formula  symmetry  functional  atomic volume [A^3/atom]  expt.
Ba₃Ho₂P₄S₁₆  Pbcn  BEEF-vdW  26.1  volume = 24.58 Å³/atom (293 K, diffraction)